Relaxed structures from a DFT study of interstitial Pd in As2Te3 (C2/m)

They can include metastable forms and reference structures, such as a clean host or a free molecule. Learned potentials proposed many of the starting structures, and made any amorphous part.

A periodic cell (As20PdTe30, charge +2), relaxed in r2SCAN+rVV10 with forces of up to 0.12 eV/Å left:
51
Lattice="-0.8559 0 9.9521 7.3066 -10.0542 0.0239 7.3066 10.0542 0.0239" pbc="T T T"
Te 5.495 -6.008 0.301
Te 5.234 -2.018 0.294
Te 5.536 1.844 0.331
Te 5.374 6.001 0.412
Te 12.645 0.03 0.478
As 2.626 -2.046 1.402
As 10.078 -0.006 1.429
As 2.884 1.904 1.417
As 10.098 -4.077 1.546
As 10.296 4.01 1.476
Pd 7.324 -1.723 1.856
Te 6.991 0.755 2.464
Te 7.637 -8.062 2.848
Te 7.475 -4.189 2.809
Te 7.485 7.988 2.834
Te 7.753 4.061 2.984
Te 3.838 -3.947 3.297
Te 3.633 -0.024 3.315
Te 3.844 3.97 3.257
Te 11.269 2.045 3.41
Te 10.832 -2.087 3.537
As 8.279 -2.103 4.117
As 1.21 -0.07 4.316
As 8.712 6.129 4.37
As 8.893 -6.381 4.534
As 8.961 2.314 4.596
As 5.147 -6.083 5.533
As 5.126 -2.063 5.601
As 5.132 2.039 5.633
As 12.619 -0.049 5.714
As 5.373 6.061 5.714
Te 2.65 -2.021 6.54
Te 2.569 2.031 6.476
Te 9.917 4.003 6.496
Te 10.141 -0.07 6.639
Te 10.152 -4.023 6.659
Te 6.285 -8.001 7.049
Te 6.158 -4.051 7.069
Te 6.139 0.027 7.063
Te 6.275 3.965 7.132
Te 6.371 8.031 7.212
As 3.487 -0.148 8.513
As 10.915 1.873 8.528
As 3.623 -4.08 8.649
As 3.454 4.261 8.557
As 10.999 -1.994 8.731
Te 8.295 -5.934 9.618
Te 0.963 -0.011 9.615
Te 8.466 1.971 9.632
Te 8.411 -1.962 9.655
Te 8.347 5.899 9.68

A periodic cell (As20PdTe30, charge +2, atomic moments summing to 1.4 μB), relaxed in r2SCAN+rVV10 with forces of up to 0.11 eV/Å left:
51
Lattice="-0.8559 0 9.9521 7.3066 -10.0542 0.0239 7.3066 10.0542 0.0239" pbc="T T T"
Pd 7.307 -4.019 0.025
Te 5.377 -5.996 0.343
Te 5.373 -2.052 0.345
Te 12.716 0.035 0.399
Te 5.417 1.98 0.368
Te 5.461 6.035 0.386
As 2.806 -2.054 1.413
As 10.176 0.057 1.44
As 2.884 1.944 1.42
As 10.13 4.059 1.446
As 10.314 -4.02 1.506
Te 7.471 -8.036 2.702
Te 7.453 -0.004 2.679
Te 7.457 4.018 2.734
Te 7.458 8.047 2.743
Te 7.444 -4.034 2.808
Te 3.586 -4.024 3.363
Te 3.612 -0.005 3.368
Te 10.902 2.013 3.396
Te 3.678 4.009 3.426
Te 10.96 -1.993 3.466
As 8.506 -6.09 4.232
As 8.473 -1.958 4.213
As 1.117 0.011 4.204
As 8.402 1.993 4.217
As 8.432 6.029 4.268
As 5.331 6.038 5.733
As 5.272 -6.087 5.778
As 5.27 -1.957 5.775
As 12.666 0.017 5.805
As 5.333 1.998 5.776
Te 2.786 -1.999 6.54
Te 10.177 -4.017 6.64
Te 10.168 0 6.634
Te 2.837 2.015 6.607
Te 10.095 4.006 6.571
Te 6.313 -4.023 7.195
Te 6.298 -8.035 7.315
Te 6.294 -0.006 7.305
Te 6.295 4.02 7.259
Te 6.304 8.048 7.268
As 3.44 -4.025 8.498
As 10.949 -2.044 8.596
As 3.583 0.058 8.564
As 10.876 1.947 8.583
As 3.628 4.068 8.551
Te 1.04 0.032 9.61
Te 8.346 1.978 9.628
Te 8.293 6.026 9.614
Te 8.381 -5.99 9.661
Te 8.384 -2.047 9.653

A periodic cell (As20PdTe30, charge +4, atomic moments summing to 1.3 μB), relaxed in r2SCAN+rVV10 with forces of up to 0.18 eV/Å left:
51
Lattice="-0.8559 0 9.9521 7.3066 -10.0542 0.0239 7.3066 10.0542 0.0239" pbc="T T T"
Te 5.422 -6.019 0.292
Te 5.245 -2.042 0.311
Te 5.537 1.839 0.345
Te 12.732 0.071 0.403
Te 5.409 5.993 0.415
As 2.614 -2.047 1.382
As 10.235 -0.052 1.409
As 2.921 1.899 1.436
As 10.217 4.017 1.429
As 10.158 -4.09 1.524
Pd 7.432 -1.657 1.794
Te 6.874 0.742 2.55
Te 7.498 -4.157 2.805
Te 7.42 8.003 2.756
Te 7.619 -8.017 2.873
Te 7.669 4.054 2.984
Te 3.737 -3.979 3.271
Te 3.884 3.997 3.294
Te 3.584 -0.06 3.359
Te 11.196 2.019 3.361
Te 10.874 -2.089 3.515
As 8.295 -2.078 4.1
As 1.113 -0.074 4.274
As 8.597 6.152 4.311
As 8.915 -6.365 4.544
As 8.9 2.333 4.58
As 5.166 -6.085 5.562
As 5.158 -2.034 5.62
As 5.132 2.045 5.631
As 5.393 6.042 5.744
As 12.643 -0.05 5.761
Te 2.582 2.033 6.49
Te 9.926 4.005 6.5
Te 2.672 -2.021 6.566
Te 10.161 -0.104 6.647
Te 10.183 -4.012 6.692
Te 6.252 -7.977 7.125
Te 6.159 -4.064 7.075
Te 6.162 0.026 7.09
Te 6.295 3.935 7.147
Te 6.374 8.023 7.282
As 3.521 -0.168 8.513
As 10.873 1.935 8.502
As 3.502 4.246 8.547
As 3.601 -4.041 8.615
As 11.061 -1.998 8.688
Te 8.418 -2.03 9.646
Te 1.003 0.024 9.618
Te 8.317 5.932 9.635
Te 8.361 -5.997 9.671
Te 8.403 1.926 9.654

A periodic cell (As20PdTe30), relaxed in r2SCAN+rVV10 with forces of up to 0.12 eV/Å left:
51
Lattice="-0.8559 0 9.9521 7.3066 -10.0542 0.0239 7.3066 10.0542 0.0239" pbc="T T T"
Te 5.4 -6.065 0.358
Te 5.487 -2.012 0.434
Te 12.693 0.006 0.408
Te 5.399 2.053 0.35
Te 5.394 6.035 0.379
As 10.126 -3.974 1.26
As 10.121 -0.027 1.266
As 2.843 1.966 1.283
As 10.155 4.061 1.33
As 3.043 -2.01 1.553
Te 7.398 -4.071 2.736
Te 7.395 0.044 2.733
Te 7.529 -8.042 2.863
Te 7.531 4.035 2.871
Te 7.533 8.049 2.91
Te 10.772 -2.008 3.226
Te 3.75 -4.048 3.427
Te 3.749 0.03 3.425
Te 3.742 4.059 3.427
Te 11.035 1.955 3.455
As 8.309 -2.01 4.188
As 8.527 -5.969 4.263
As 1.282 0.016 4.311
As 8.525 1.942 4.263
As 8.591 6.028 4.34
Pd 5.531 8.032 4.854
As 12.29 0.343 5.437
As 4.955 5.678 5.378
As 5.345 -5.995 5.786
As 5.226 -2.01 5.808
As 5.345 1.975 5.785
Te 2.859 1.983 6.605
Te 10.167 4.05 6.627
Te 10.017 -3.996 6.659
Te 2.747 -2.01 6.701
Te 10.025 -0.018 6.668
Te 6.28 -8.092 7.181
Te 6.278 4.082 7.165
Te 6.256 -3.986 7.33
Te 6.263 -0.036 7.329
Te 6.374 8.068 7.313
As 11.213 -2.002 8.473
As 10.913 2.008 8.549
As 3.602 4.033 8.512
As 3.621 -4.037 8.597
As 3.635 0.017 8.595
Te 8.345 -6.119 9.521
Te 8.38 -2.008 9.537
Te 8.348 2.101 9.525
Te 1.083 -0.027 9.677
Te 8.385 6.05 9.711

A periodic cell (As20PdTe30, charge +1, atomic moments summing to 0.7 μB), relaxed in r2SCAN+rVV10:
51
Lattice="-0.8559 0 9.9521 7.3066 -10.0542 0.0239 7.3066 10.0542 0.0239" pbc="T T T"
Te 5.352 6.058 0.345
Te 5.425 -6.106 0.362
Te 12.657 -0.022 0.372
Te 5.418 2.09 0.352
Te 5.51 -2.009 0.462
As 10.086 -3.982 1.213
As 10.083 -0.036 1.217
As 2.864 1.971 1.283
As 10.174 4.065 1.312
As 3.057 -2.006 1.579
Te 7.411 -4.082 2.789
Te 7.41 0.062 2.789
Te 7.552 -8.04 2.886
Te 7.554 4.029 2.888
Te 7.56 8.049 2.937
Te 10.795 -2.011 3.179
Te 3.778 -4.049 3.445
Te 3.777 0.037 3.447
Te 3.792 4.034 3.436
Te 11.093 1.999 3.458
As 8.369 -2.012 4.206
As 8.554 -5.958 4.312
As 1.301 0.028 4.333
As 8.551 1.94 4.31
As 8.61 6.012 4.358
Pd 5.502 8.045 4.867
As 12.189 0.345 5.381
As 4.883 5.689 5.36
As 5.316 -5.977 5.766
As 5.245 -2.011 5.816
As 5.307 1.957 5.762
Te 9.938 -4.013 6.637
Te 9.942 -0.003 6.643
Te 2.827 1.96 6.632
Te 2.784 -2.014 6.745
Te 10.144 4.076 6.653
Te 6.248 -8.132 7.093
Te 6.244 4.102 7.096
Te 6.266 -3.998 7.337
Te 6.263 -0.02 7.331
Te 6.398 8.048 7.33
As 11.249 -2.006 8.463
As 10.894 2.022 8.513
As 3.584 4.015 8.483
As 3.659 -4.026 8.627
As 3.66 0.003 8.623
Te 8.336 -6.144 9.514
Te 8.37 -2.008 9.497
Te 8.337 2.124 9.519
Te 1.095 -0.037 9.699
Te 8.401 6.072 9.724

A periodic cell (As20PdTe30, charge +3, atomic moments summing to 0.7 μB), relaxed in r2SCAN+rVV10 with forces of up to 0.12 eV/Å left:
51
Lattice="-0.8559 0 9.9521 7.3066 -10.0542 0.0239 7.3066 10.0542 0.0239" pbc="T T T"
Te 5.349 2.047 0.338
Te 5.481 -6.08 0.376
Te 5.482 -1.963 0.377
Te 12.656 -0.04 0.364
Te 5.344 6.038 0.532
As 10.027 -4.021 1.26
As 2.79 1.956 1.332
As 10.102 0.053 1.363
As 2.996 -2.04 1.454
As 10.298 4.049 1.475
Te 7.4 -4.024 2.683
Te 7.436 -8.044 2.792
Te 7.428 0.002 2.782
Te 7.581 4.126 2.812
Te 7.581 7.938 2.817
Te 10.919 -1.965 3.299
Te 3.629 3.971 3.266
Pd 5.475 6.038 3.287
Te 3.832 -4.027 3.398
Te 3.659 0.079 3.461
Te 10.953 1.934 3.486
As 8.437 -5.946 4.224
As 8.418 -2.094 4.221
As 1.153 0.039 4.268
As 8.447 1.969 4.284
As 8.707 6.029 4.359
As 5.29 -6.04 5.738
As 5.291 -2.004 5.741
As 12.59 0.031 5.717
As 5.285 1.977 5.698
As 5.212 6.03 5.754
Te 9.975 -4.022 6.449
Te 2.825 -2.021 6.644
Te 10.099 -0.031 6.641
Te 2.794 2.041 6.621
Te 10.132 4.03 6.67
Te 6.28 -8.058 7.223
Te 6.305 -4.025 7.206
Te 6.281 0.011 7.23
Te 6.303 4.01 7.164
Te 6.302 8.051 7.163
As 10.856 -1.895 8.541
As 3.549 3.909 8.52
As 3.662 -4.022 8.562
As 3.628 -0.021 8.574
As 10.932 2.03 8.599
Te 8.332 -6.078 9.549
Te 8.337 -1.969 9.554
Te 1.071 -0.112 9.607
Te 8.377 2.117 9.629
Te 8.47 6.032 9.734

A periodic cell (As20PdTe30, charge +4), relaxed in r2SCAN+rVV10:
51
Lattice="-0.8559 0 9.9521 7.3066 -10.0542 0.0239 7.3066 10.0542 0.0239" pbc="T T T"
Te 5.583 -5.981 0.249
Te 5.37 -1.993 0.268
Te 5.383 1.771 0.339
Te 12.793 0.077 0.559
Te 5.123 5.813 0.73
As 9.745 -3.935 1.23
As 2.866 1.921 1.36
As 10.265 0.177 1.532
As 10.37 4.126 1.455
As 2.833 -2.028 1.576
Te 7.002 -3.994 2.557
Te 7.467 0.051 2.735
Te 7.792 3.96 2.682
Te 7.467 -7.984 2.753
Te 4.534 3.948 2.835
Te 7.529 8.007 2.868
Te 3.62 0.008 3.441
Te 3.702 -4.066 3.497
Te 11.11 1.892 3.53
Te 10.541 -2.633 3.713
As 7.899 -5.855 4.226
As 8.01 -2.08 4.221
As 1.159 0.031 4.301
As 8.562 1.978 4.315
As 8.51 5.996 4.361
Pd 10.291 -5.187 4.684
As 5.352 -6.006 5.695
As 5.105 -1.963 5.661
As 12.739 -0.002 5.749
As 5.617 2.203 5.733
Te 3.001 2.526 6.012
As 5.375 6.059 6.052
Te 2.635 -2.079 6.577
Te 10.267 -0.125 6.697
Te 10.121 3.899 6.665
Te 10.128 -4 7.025
Te 6.245 -3.944 7.141
Te 6.426 -7.998 7.169
Te 6.142 0.041 7.194
Te 6.399 8.158 7.379
Te 6.448 4.052 7.506
As 3.61 -4.02 8.512
As 3.511 -0.14 8.615
As 11.018 2.127 8.551
As 3.563 3.909 8.609
As 10.989 -1.675 8.773
Te 8.302 -6.212 9.486
Te 8.371 -1.885 9.605
Te 8.486 1.989 9.729
Te 8.41 5.961 9.741
Te 1.008 -0.119 9.77

A periodic cell (As20PdTe30, charge +4), relaxed in r2SCAN+rVV10 with forces of up to 0.10 eV/Å left:
51
Lattice="-0.8559 0 9.9521 7.3066 -10.0542 0.0239 7.3066 10.0542 0.0239" pbc="T T T"
Te 5.528 2.081 0.348
Te 5.342 6.051 0.333
Te 5.351 -6.095 0.512
Te 5.29 -2.103 0.475
Te 12.733 -0.112 0.467
As 10.069 3.863 1.043
As 10.102 -4.037 1.456
As 2.763 -1.882 1.462
As 10.119 -0.211 1.459
As 3.097 2.116 1.534
Te 7.374 -0.071 2.659
Te 7.742 -8.034 2.835
Te 7.041 4.06 2.762
Te 7.294 8.179 2.821
Te 7.446 -4.074 2.896
Te 12.127 2.124 3.349
Te 3.71 -0.166 3.427
Te 10.866 -1.926 3.509
Pd 9.737 3.476 3.469
Te 3.803 4.052 3.484
Te 3.264 -4.04 3.919
As 8.365 -2.004 4.317
As 7.976 1.926 4.264
As 8.584 -5.978 4.416
As 1.216 -0.048 4.366
As 7.868 6.108 4.352
As 12.503 0.366 5.413
As 5.665 -6.048 5.667
As 5.267 1.956 5.734
As 5.322 6.056 5.838
As 5.251 -2.06 5.884
Te 10.231 3.819 6.013
Te 10.06 0.592 6.364
Te 10.073 -3.988 6.625
Te 2.762 1.925 6.683
Te 2.729 -2.029 6.789
Te 6.375 -8.068 7.187
Te 6.251 3.952 7.219
Te 6.237 -0.006 7.308
Te 6.252 -4.013 7.407
Te 6.297 7.982 7.352
As 3.608 4.012 8.521
As 11.057 -2.118 8.585
As 3.561 0.048 8.59
As 3.515 -3.911 8.673
As 11.105 1.833 8.742
Te 8.398 1.862 9.435
Te 8.238 5.943 9.638
Te 8.346 -2.04 9.722
Te 1.038 0.054 9.737
Te 8.4 -6.073 9.776

A periodic cell (As20PdTe30, charge +4, atomic moments summing to 1.3 μB), relaxed in r2SCAN+rVV10:
51
Lattice="-0.8559 0 9.9521 7.3066 -10.0542 0.0239 7.3066 10.0542 0.0239" pbc="T T T"
Te 12.652 0.013 0.239
Te 5.501 2.039 0.397
Te 5.415 6.02 0.368
Te 5.199 -6.17 0.534
Te 5.292 -1.981 0.576
As 9.881 3.948 1.15
As 10.171 -4.136 1.447
As 2.69 -1.86 1.437
As 10.162 -0.243 1.443
As 3.034 2.067 1.492
Te 7.196 8.271 2.567
Te 7.594 -7.964 2.748
Te 7.429 -4.103 2.78
Te 7.119 4.171 2.769
Te 7.481 -0.077 2.901
Te 10.94 -2.014 3.385
Te 11.991 2.038 3.387
Te 3.716 4.03 3.441
Te 3.499 -0.161 3.543
Te 3.231 -3.993 3.617
Pd 9.698 3.483 3.702
As 0.948 -0.015 4.249
As 7.878 6.25 4.164
As 8.427 -2.146 4.279
As 8.51 -5.958 4.369
As 8.393 1.655 4.706
As 12.538 0.38 5.488
As 5.576 -5.921 5.756
As 5.544 1.919 5.763
As 5.338 6.021 5.841
As 5.395 -2.076 5.933
Te 10.239 4.159 6.247
Te 10.008 0.2 6.314
Te 10.095 -4.063 6.626
Te 2.975 1.922 6.587
Te 2.863 -2.064 6.79
Te 6.294 -7.98 7.229
Te 6.385 3.968 7.252
Te 6.272 7.97 7.347
Te 6.364 -0.054 7.407
Te 6.348 -3.999 7.491
As 10.833 2.03 8.543
As 3.667 3.897 8.49
As 11.024 -2.175 8.622
As 3.581 0.009 8.575
As 3.605 -3.874 8.776
Te 8.243 1.949 9.488
Te 1.043 0.063 9.618
Te 8.249 6.077 9.58
Te 8.45 -6.149 9.681
Te 8.37 -2.071 9.697

A periodic cell (As20PdTe30, charge +3, atomic moments summing to 0.7 μB), relaxed in r2SCAN+rVV10:
51
Lattice="-0.8559 0 9.9521 7.3066 -10.0542 0.0239 7.3066 10.0542 0.0239" pbc="T T T"
Te 5.427 2.024 0.286
Te 5.467 -1.974 0.384
Te 5.434 6.139 0.434
Te 5.323 -6.082 0.502
Te 12.746 -0.015 0.48
As 2.92 -2.009 1.137
As 10.18 -3.889 1.428
As 2.875 2.224 1.395
As 10.019 3.903 1.404
As 10.204 -0.033 1.463
Te 7.23 3.782 2.534
Te 7.375 -3.984 2.71
Te 7.4 -0.071 2.667
Te 7.566 -8.022 2.805
Te 7.19 7.78 2.913
Te 3.641 4.081 3.348
Te 10.855 -1.992 3.5
Te 4.03 0.378 3.53
Te 10.782 2.122 3.473
Te 3.347 -4.267 3.59
Pd 2.431 -1.734 3.564
As 8.445 -5.914 4.211
As 8.332 -2.027 4.25
As 8.239 1.949 4.168
As 8.01 5.684 4.211
As 1.551 0.464 4.496
As 5.415 -2.052 5.777
As 12.809 0.071 5.81
As 5.207 2.002 5.774
As 5.328 6.028 5.815
As 5.39 -6.034 5.888
Te 2.854 -2.055 6.32
Te 10.129 -3.993 6.638
Te 10.287 0.055 6.552
Te 2.746 2.114 6.766
Te 10.187 3.997 6.773
Te 6.385 8.064 7.249
Te 6.273 0.012 7.25
Te 6.385 -8.026 7.42
Te 6.316 -4.021 7.4
Te 6.253 4.068 7.36
As 3.62 0.074 8.539
As 3.659 -4.188 8.648
As 10.995 -1.912 8.56
As 10.913 1.967 8.6
As 3.647 4.162 8.616
Te 8.375 -5.943 9.647
Te 8.441 -1.924 9.626
Te 1.063 -0.02 9.621
Te 8.349 1.913 9.571
Te 8.335 6.05 9.614

A periodic cell (As20PdTe30, charge +3, atomic moments summing to 0.7 μB), relaxed in r2SCAN+rVV10 with forces of up to 0.10 eV/Å left:
51
Lattice="-0.8559 0 9.9521 7.3066 -10.0542 0.0239 7.3066 10.0542 0.0239" pbc="T T T"
Te 5.319 -1.98 0.347
Te 5.318 2.021 0.333
Te 5.415 -5.898 0.385
Te 5.401 5.929 0.363
Te 12.829 0.008 0.532
As 2.706 -1.97 1.173
As 2.723 1.995 1.178
As 10.145 -3.942 1.348
As 10.162 3.969 1.36
As 10.351 0.012 1.625
Te 7.459 -7.965 2.949
Te 7.462 7.988 2.939
Te 7.601 -4.028 2.983
Te 7.56 0.021 2.974
Te 7.598 4.062 2.974
Te 3.576 0.002 3.09
Te 3.905 -4.005 3.504
Te 11.106 -2.022 3.495
Te 11.1 2.06 3.496
Te 3.913 4.033 3.505
As 1.196 0.015 4.284
As 8.624 -2.017 4.395
As 8.62 2.053 4.398
As 8.646 6.148 4.441
As 8.658 -6.137 4.457
Pd 5.453 0.012 4.943
As 4.754 -2.316 5.42
As 4.755 2.342 5.418
As 5.252 -6.069 5.747
As 5.229 6.101 5.734
As 12.618 0.02 5.868
Te 2.461 -2.009 6.624
Te 2.442 2.037 6.6
Te 10.084 -3.912 6.706
Te 10.104 3.951 6.717
Te 10.157 0.027 6.816
Te 6.182 3.915 7.044
Te 6.188 -3.883 7.053
Te 6.241 8.04 7.344
Te 6.256 -8.011 7.355
Te 6.444 0.024 7.377
As 3.517 -4.066 8.502
As 3.994 0.008 8.523
As 3.511 4.099 8.489
As 10.979 -1.971 8.702
As 10.988 2.008 8.714
Te 1.056 0.016 9.465
Te 8.294 -5.883 9.555
Te 8.295 5.911 9.554
Te 8.384 -1.938 9.765
Te 8.394 1.978 9.759

A periodic cell (As20PdTe30, charge +2), relaxed in r2SCAN+rVV10:
51
Lattice="-0.8559 0 9.9521 7.3066 -10.0542 0.0239 7.3066 10.0542 0.0239" pbc="T T T"
Te 5.327 -6.157 0.227
Te 5.517 -2.126 0.216
Te 5.414 1.971 0.408
Te 5.422 6.039 0.44
Te 12.473 -0.035 0.469
As 2.955 -2.073 1.259
As 2.813 2.06 1.288
As 9.882 -0.137 1.418
As 10.178 4.041 1.408
As 10.154 -4.019 1.643
Te 7.497 -4.487 2.68
Te 7.634 8.051 2.734
Te 7.607 -8.222 2.844
Te 7.558 4.09 2.901
Te 7.352 -0.48 3.053
Te 3.85 -4.074 3.21
Te 11.084 -2.058 3.317
Te 10.929 1.909 3.27
Te 3.868 -0.009 3.427
Te 3.773 3.928 3.429
As 8.587 -6.241 4.313
As 1.313 -0.119 4.288
As 8.69 6.096 4.269
Pd 6.398 -2.811 4.386
As 8.722 2.34 4.56
As 8.829 -1.81 4.748
As 5.082 -6.309 5.498
As 4.868 -1.35 5.522
As 12.438 -0.124 5.712
As 5.279 2.232 5.736
As 5.263 6.057 5.741
Te 9.857 3.961 6.451
Te 2.592 -2.036 6.591
Te 9.905 -0.069 6.578
Te 6.254 -4.263 6.668
Te 10.106 -4.112 6.681
Te 2.821 2.048 6.651
Te 6.107 -8.167 7.1
Te 6.299 0.174 7.18
Te 6.223 8.062 7.231
Te 6.311 4.133 7.272
As 3.69 -3.899 8.397
As 3.613 0.18 8.57
As 10.828 -2.145 8.699
As 10.749 1.922 8.712
As 3.634 4.103 8.659
Te 8.458 6.082 9.535
Te 8.35 -6.1 9.591
Te 1.094 0.03 9.574
Te 8.194 1.898 9.605
Te 8.296 -2.249 9.663

A periodic cell (As20PdTe30, charge +2), relaxed in r2SCAN+rVV10:
51
Lattice="-0.8559 0 9.9521 7.3066 -10.0542 0.0239 7.3066 10.0542 0.0239" pbc="T T T"
Te 5.453 -6.028 0.32
Te 5.443 -1.909 0.324
Te 12.685 -0.088 0.323
Te 5.326 2.072 0.309
Te 5.299 6.026 0.304
As 10.088 -0.006 1.325
As 2.729 2.043 1.261
As 2.982 -1.766 1.4
As 10.229 3.891 1.424
As 10.157 -4.12 1.464
Te 7.444 -8.021 2.834
Te 7.509 8.019 2.848
Te 7.517 -3.983 2.939
Te 7.583 -0.002 2.897
Te 7.609 4.081 2.901
Te 3.647 0.024 3.281
Te 3.677 3.978 3.303
Te 3.905 -3.99 3.437
Te 11.075 2.029 3.388
Te 11.156 -1.984 3.486
As 8.548 -6.047 4.343
As 1.151 0.05 4.278
As 8.649 6.084 4.319
As 8.62 -2.053 4.443
As 8.611 1.981 4.359
As 4.856 -2.349 5.421
As 4.809 6.38 5.391
As 5.278 -6.083 5.631
As 12.326 0.122 5.617
As 5.385 1.948 5.838
Te 2.838 1.96 6.442
Te 9.789 -3.955 6.564
Te 10.139 4.017 6.608
Te 2.588 -2.05 6.664
Te 9.895 0.103 6.664
Te 6.011 8.136 6.987
Te 6.128 -4.019 7.113
Te 6.253 -8.085 7.15
Te 6.234 -0.118 7.15
Te 6.819 4.814 7.416
Pd 6.358 2.371 8.081
As 3.628 -0.067 8.432
As 3.551 -4.13 8.516
As 10.763 -1.987 8.54
As 11.091 1.994 8.546
As 3.659 4.008 8.556
Te 8.405 -5.975 9.535
Te 1.048 -0.025 9.561
Te 8.474 2.033 9.641
Te 8.202 5.884 9.603
Te 8.255 -1.969 9.672

A periodic cell (As20PdTe30), relaxed in r2SCAN+rVV10:
51
Lattice="-0.8559 0 9.9521 7.3066 -10.0542 0.0239 7.3066 10.0542 0.0239" pbc="T T T"
Te 5.475 -6.031 0.395
Te 5.385 -2.029 0.397
Te 12.681 -0.048 0.395
Te 5.366 1.975 0.416
Te 5.388 5.963 0.381
As 10.13 0.05 1.349
As 2.82 1.939 1.322
As 10.156 -4.13 1.374
As 2.859 -2.014 1.403
As 10.327 4.045 1.528
Te 7.339 -8.085 2.68
Te 7.402 -4.021 2.717
Te 7.503 -0.012 2.829
Te 7.532 4.005 2.836
Te 7.448 7.977 2.766
Te 3.465 3.916 3.337
Te 3.705 -4.008 3.417
Te 10.992 -2.042 3.424
Te 3.564 -0.006 3.413
Te 11.038 1.967 3.438
As 8.259 -6.077 4.199
As 8.483 -2.072 4.234
As 1.068 -0.006 4.176
As 8.577 1.976 4.299
As 8.535 6.02 4.292
Pd 5.642 4.286 4.786
As 4.912 6.491 5.397
As 5.266 -6.058 5.804
As 5.377 1.909 5.819
As 5.408 -2.051 5.857
As 12.653 0.038 5.855
Te 2.895 -2.038 6.597
Te 2.872 1.973 6.595
Te 9.982 -4.038 6.683
Te 10.155 -0.013 6.654
Te 10.074 3.984 6.676
Te 6.276 8.012 7.22
Te 6.302 -8.013 7.336
Te 6.286 -4.092 7.343
Te 6.348 3.916 7.3
Te 6.383 -0.12 7.405
As 3.697 3.998 8.492
As 3.58 -4.014 8.59
As 10.89 -2.04 8.602
As 3.631 -0.017 8.56
As 10.927 1.987 8.613
Te 1.059 -0.098 9.524
Te 8.369 -6.068 9.578
Te 8.347 -2.009 9.614
Te 8.398 2.02 9.677
Te 8.371 5.978 9.677

A periodic cell (As20PdTe30), relaxed in r2SCAN+rVV10 with forces of up to 0.10 eV/Å left:
51
Lattice="-0.8559 0 9.9521 7.3066 -10.0542 0.0239 7.3066 10.0542 0.0239" pbc="T T T"
Te 5.391 -2.02 0.375
Te 5.397 2.018 0.355
Te 5.4 6.045 0.403
Te 5.373 -6.038 0.474
Te 12.679 0.013 0.513
As 2.857 -2.05 1.433
As 10.173 -3.976 1.463
As 10.13 -0.001 1.467
As 2.912 2.033 1.475
As 10.143 4.009 1.492
Te 7.447 -4.043 2.714
Te 7.342 -0.029 2.668
Te 7.371 4.057 2.717
Te 7.495 -8.035 2.812
Te 7.479 8.066 2.763
Te 3.597 -4.067 3.406
Te 10.858 -1.969 3.448
Te 3.683 -0.004 3.407
Te 3.664 4.057 3.416
Te 10.848 2.003 3.455
As 8.356 -2.012 4.19
As 8.323 1.998 4.2
As 8.418 6.039 4.236
As 8.483 -6.014 4.263
As 1.205 0.004 4.253
As 5.127 2.014 5.725
As 5.355 -2.06 5.808
As 5.429 6.097 5.835
As 5.515 -6.066 5.896
As 12.858 0.028 5.952
Te 10.227 -3.947 6.589
Te 2.855 -2.074 6.569
Te 10.284 0.014 6.583
Te 2.695 2.026 6.634
Te 10.257 3.985 6.586
Pd 8.229 1.987 6.725
Te 6.263 0.069 7.226
Te 6.293 3.944 7.237
Te 6.391 -4.007 7.358
Te 6.435 8.034 7.408
Te 6.433 -8.031 7.468
As 3.591 -4.039 8.61
As 10.923 -1.999 8.649
As 3.533 -0.003 8.595
As 3.543 4.051 8.574
As 10.968 2.004 8.659
Te 8.352 2.005 9.547
Te 8.384 -2.008 9.591
Te 8.372 6.016 9.62
Te 8.368 -6.005 9.67
Te 1.048 -0.006 9.671

A periodic cell (As20PdTe30, charge +2), relaxed in r2SCAN+rVV10:
51
Lattice="-0.8559 0 9.9521 7.3066 -10.0542 0.0239 7.3066 10.0542 0.0239" pbc="T T T"
Te 12.709 0.02 0.28
Te 5.24 -6.131 0.444
Te 5.452 2.015 0.398
Te 5.399 5.983 0.411
Te 5.257 -2.002 0.549
As 9.956 3.978 1.204
As 10.143 -4.087 1.44
As 2.648 -1.901 1.375
As 10.235 -0.187 1.467
As 2.996 2.043 1.487
Te 7.161 8.221 2.533
Te 7.599 -7.983 2.785
Te 7.426 -4.1 2.807
Te 7.176 4.058 2.77
Te 7.497 -0.015 2.918
Te 10.935 -2.056 3.432
Te 12.01 2.096 3.381
Te 3.718 4.015 3.409
Te 3.246 -3.986 3.535
Te 3.507 -0.141 3.462
Pd 9.711 3.492 3.846
As 7.941 6.186 4.101
As 0.969 -0.084 4.219
As 8.43 -2.114 4.277
As 8.56 -5.938 4.398
As 8.396 1.658 4.777
As 12.558 0.412 5.425
As 5.493 -5.893 5.796
As 5.518 1.933 5.782
As 5.345 6.009 5.834
As 5.355 -2.046 5.92
Te 10.053 0.144 6.306
Te 10.213 4.096 6.437
Te 10.11 -4.051 6.612
Te 2.95 1.931 6.573
Te 2.819 -2.045 6.701
Te 6.299 -7.979 7.209
Te 6.341 3.97 7.287
Te 6.29 7.982 7.315
Te 6.327 -0.049 7.425
Te 6.326 -3.969 7.486
As 10.81 2.049 8.433
As 3.602 3.918 8.486
As 3.532 -0.01 8.551
As 3.592 -3.896 8.724
As 11.136 -2.142 8.699
Te 8.294 1.932 9.546
Te 1 0.057 9.585
Te 8.263 6.021 9.601
Te 8.403 -6.107 9.663
Te 8.399 -2.005 9.737
